In experiments on unstrained WS2 (P63/mmc), the volume is 17.68 Å³/atom (diffraction). WS2 (space group P63/mmc, #194) (-3% biaxial strain in the (0001) plane) was studied in PBE+D3(BJ), where its mean atomic volume equals 17 Å³/atom. Within HSE06@PBE, Sn5Ge3O8 (space group P4mm) (P4mm order with 17% unlike pairs) is found to have a calculated bandgap energy of 1.0 eV. A nanosheet of MoSe2 was studied in GGA-PBE, where its ionization potential (IP) equals 5.5 eV. When SiO2 (P3221) is measured, the electronic permittivity is 2.4 (α-quartz), the refractive index is 1.55 (quartz, average index) and the size of the birefringence is 0.009 (quartz, amethyst quartz). Within GGA-PBE, alpha-quartz SiO2 is found to have a wavenumber of the lowest-lying optical phonon at the Brillouin zone centre (negative if imaginary) of 112.3 1/cm, an average high-frequency dielectric constant of 2.418, a directionally averaged long-wavelength refractive index of 1.555 and a birefringence (ne − no) of 0.009. Ge4SSe2Te (space group Pm, #6) was studied in rev-vdW-DF2, where its mean atomic volume equals 24 Å³/atom. B2CS (space group R3m) (at 4.5 GPa) was studied in GGA-PBEsol (remark: doubtful), where its lattice constant c equals 14.53 Å. SnTi2BaO6 (space group P4/mmm, #123) was studied in PBE0, where its calculated smallest valence-to-conduction band gap at the same k-point equals 2.775 eV. ZrTaSi2 (space group Pmmm) was studied in RPBE, where its near-Fermi-level density of states (DOS, window half-width ≈ 0.2 eV) equals 0.523 states/eV per atom and its Fermi velocity averaged over the Fermi surface equals 5.716 10⁵ m/s.